First-principles data

formula	space group	case	observed	method	remark	result
monoclinic Cl1 H1 O1 Rb2	P2_1/m, No. 11	-	-	DFT-HSE06	-	calculated minimum direct band gap 5.170 eV
hexagonal YH3O3	P63/m	(0001) surface, 3.5 Å film	-	DFT-HSE06	-	calculated minimum direct band gap 6.048 eV
orthorhombic La1 O1 S1	Cmce, No. 64	(110) surface, 10.7 Å thin film	-	DFT (LDA)	-	calculated minimum direct band gap 1.853 eV
monoclinic Ag2 Hg1 Se1 Si1 Te3	Cm, No. 8	(010) surface, 13.1 Å thin film	-	HISS	-	calculated minimum direct band gap 1.827 eV
tetragonal Ba1 O1 Sb2 Sr3	I4mm, No. 107	(100) surface, 5.0 Å thin film	-	HISS	-	calculated minimum direct band gap 1.216 eV
Ca3W2N6	-	(101) film, about 8 Å thick (on the ordered crystal's own axes), with As for the outermost N	-	HISS	-	calculated minimum direct band gap 1.432 eV
InAl4N5	I-4	(100) surface, 14.2 Å film	Al0.8In0.2N (alloy, P63mc): band gap 4.24 eV (film, along c, 300 K, spectroscopic ellipsometry)	DFT-HSE06	-	calculated minimum direct band gap 2.151 eV
tetragonal Al1 P1	P4_2/mnm, No. 136	(001) surface, 3.9 Å thin film	bulk Al1 P1 (F-43m): smallest direct gap 3.6 eV (298 K)	DFT-r2SCAN	-	calculated minimum direct band gap 2.884 eV
Rb2NaZrOF5	I4mm	(100) surface, 6.1 Å film	-	DFT-r2SCAN	-	calculated minimum direct band gap 5.119 eV
orthorhombic As1 Cu1 Ga2 Se2	Cmc2_1, No. 36	(100) surface, 11.9 Å thin film	-	r²SCAN+D3(BJ)-ATM	-	calculated minimum direct band gap 0.865 eV
CdZnO2	Pna21	(010) surface, 3.4 Å film	-	HSEsol	-	calculated minimum direct band gap 3.434 eV
Tl2GeF6	Fm-3m	-	-	DFT-r2SCAN	-	calculated minimum direct band gap 5.240 eV
rhombohedral Ir1 K1 S2	R-3m, No. 166	(11-20) surface, 7.4 Å thin film	-	DFT-HSE06	-	calculated minimum direct band gap 1.413 eV
orthorhombic Na1 Ni1 O2	Pmmn, No. 59	(010) surface, 9.0 Å thin film	-	optB88-vdW	doubtful: the gap is so narrow that the bands may be crossed or inverted	calculated minimum direct band gap 0.265 eV
rhombohedral ordered In0.2Al0.8P0.8As0.2	R3m, No. 160	(11-20) surface, 4.0 Å thin film	-	DFT-r2SCAN	-	calculated minimum direct band gap 2.560 eV
orthorhombic O3 Si1 Zn1	Pnma, No. 62	-	-	DFT-HSE06	-	calculated minimum direct band gap 5.904 eV
monoclinic Cs2 F4 O2 Te1	C2/m, No. 12	-	-	r²SCAN+D4	-	calculated minimum direct band gap 4.010 eV
monoclinic ordered In0.5GaAl0.5Se3	C2/c, No. 15	(001) surface, 6.5 Å thin film	-	DFT-PBEsol	-	calculated minimum direct band gap 1.532 eV
Mg2C	Fm-3m	(111) surface, 12.5 Å film	-	evGW0@r²SCAN	-	calculated minimum direct band gap 1.795 eV
monoclinic Cd1 F1 O2 Sb1	P2_1/m, No. 11	-	-	HSE06+D3	-	calculated minimum direct band gap 3.177 eV
monoclinic In1 Si1 Te3	C2/m, No. 12	-	-	HSE06+D3	-	calculated minimum direct band gap 1.256 eV
monoclinic O8 Pb2 Ti3	C2/m, No. 12	(110) surface, 16.0 Å thin film	-	DFT-HSE06	-	calculated minimum direct band gap 3.699 eV
rhombohedral Bi1 Cs2 I6 In1	R-3, No. 148	(10-10) surface, 10.2 Å thin film	-	DFT-r2SCAN	-	calculated minimum direct band gap 1.212 eV
monoclinic Hf3 Pt2 Se10	C2/m, No. 12	2D sheet, layer count 1	-	HSE06+D3	-	calculated minimum direct band gap 1.430 eV
monoclinic Fe1 Sb1 Se1	P2_1/c, No. 14	(010) surface, 9.0 Å thin film	-	DFT-HSE06	-	calculated minimum direct band gap 0.996 eV
tetragonal ordered In0.8Ga0.2As0.4Sb0.6	I-4m2, No. 119	(100) surface, 6.7 Å thin film	-	DFT-HSE06	-	calculated minimum direct band gap 0.725 eV
monoclinic Bi1 In1 Sb2 Se6	Cm, No. 8	-	-	HSEsol	-	calculated minimum direct band gap 1.175 eV; mh* (harmonic average over directions) 0.690 mₑ
hexagonal Br1 H1 O1 Sr1	P6_3mc, No. 186	(11-20) surface, 6.2 Å thin film	-	DFT-HSE06	-	calculated minimum direct band gap 5.353 eV
cubic double perovskite Cs2KInCl6	-	(110) surface, 7.7 Å thin film	-	DFT-PBEsol	-	calculated minimum direct band gap 3.578 eV
monoclinic ordered Cs0.4Li0.6At	C2/m, No. 12	(010) surface, 9.6 Å thin film	-	DFT-HSE06	-	calculated minimum direct band gap 3.891 eV
tetragonal Li2 O1	P4_2/mnm, No. 136	(100) surface, 10.7 Å thin film	-	optB88-vdW	-	calculated minimum direct band gap 2.349 eV
orthorhombic O4 Sn3 Zn1	Amm2, No. 38	2D sheet, layer count 1	-	DFT (LDA)	-	calculated minimum direct band gap 2.663 eV